Sr2SnSe3 (P-3m1) by MS0 -> volume 30.2 Å³ per atom
Rh3PtAl4 (Pmmm), pressure: 6 GPa by HSE12 -> volume 13.0 Å³ per atom
face-centered cubic Ir, +1.6% [110] uniaxial strain by MEAM (force field) -> volume 14.3 Å³ per atom; vs measured: unstrained Ir (Fm-3m): volume 14.15 Å³/atom (diffraction)
Ca2MgO3 (P-3m1) by rigid-ion Morse (force field) -> volume 12.2 Å³ per atom
ordered Mg0.75Zn0.25O (Cmmm), (001)-plane biaxial strain: +2.4% by PBEsol -> volume 9.8 Å³ per atom
TaW2Mo (F-43m) by vdW-DF -> volume 16.9 Å³ per atom
Sc2HfIr2 (P-3m1), +2.25% [11-20] uniaxial strain by r²SCAN -> volume 19.8 Å³ per atom
DyCu3Ga2 (P6/mmm) by MACE-MPA-0 (machine-learned potential) -> volume 16.2 Å³ per atom
NbReMo2Se8 (Pmm2), -1.5% biaxial strain in the (010) plane by r2SCAN+rVV10 -> volume 20.1 Å³ per atom
CsYSeTe (R3m) by PBEsol -> volume 34.4 Å³ per atom
InGa5P4As2 (P1) by r²SCAN -> volume 21.9 Å³ per atom
Ag2MgGeS2Se2 (Fmm2) by r²SCAN -> volume 24.1 Å³ per atom
ZrTiCo2Si2 (Imma) by HSE06 -> volume 13.9 Å³ per atom
Ba2LaTaO6 (R-3), +1.2% biaxial strain in the (10-10) plane by PBEsol -> volume 16.0 Å³ per atom
ZrRh2Li (P4/mmm) by HSE06 -> volume 14.8 Å³ per atom
Ta3NbPt (Cm) by PBEsol -> volume 17.0 Å³ per atom